PET-MAD-S 1.6 (machine-learned potential) run on LiMgPtP (No. 216) (remark: without LO-TO splitting) finished: ω_max(Γ) = 361 cm^-1
DFT-PBEsol run on PtZnSi (P4/nmm) (remark: without LO-TO splitting) finished: ω_max(Γ) = 341 cm^-1
vdW-DF2 run on Mg3GaN (Pm-3m) (remark: without LO-TO splitting) finished: ω_max(Γ) = 453 cm^-1
DFT (LDA) run on Heusler MnPd2In, at a pressure of 10 GPa (remark: without LO-TO splitting) finished: ω_max(Γ) = 220 cm^-1
DFT-PBEsol run on Cs2Ag2ZrS3Se (No. 1) (remark: without LO-TO splitting) finished: ω_max(Γ) = 368 cm^-1
DFT-r2SCAN run on rhombohedral Al4C3 (No. 166), strained +1.12% in shear between [1-100] and [0001] (remark: without LO-TO splitting) finished: ω_max(Γ) = 883 cm^-1; vs experiment: unstrained Al4C3 (R-3m): highest zone-centre phonon = 864.4 cm⁻¹ (powder, Raman)
HISS run on AgZr3 (No. 139), at the lattice parameters of MgZr3 (remark: without LO-TO splitting) finished: ω_max(Γ) = 175 cm^-1
DFT-HSE06 run on NaIF2 (No. 194) (remark: without LO-TO splitting) finished: ω_max(Γ) = 480 cm^-1
DFT (LDA) run on Sn3TeSe5 (No. 146), (0001) in-plane biaxial strain of +0.75% (remark: without LO-TO splitting) finished: ω_max(Γ) = 230 cm^-1
PET-OMAD-S (machine-learned potential) run on BeGePAs (No. 24) (remark: without LO-TO splitting) finished: ω_max(Γ) = 579 cm^-1
DFT-r2SCAN run on ordered GaAs0.5Sb0.5 (No. 156) (remark: without LO-TO splitting) finished: ω_max(Γ) = 256 cm^-1
DFT-PBEsol run on PbSi3Ge4 (No. 160), (0001) in-plane biaxial strain of -1.5% (remark: without LO-TO splitting) finished: ω_max(Γ) = 387 cm^-1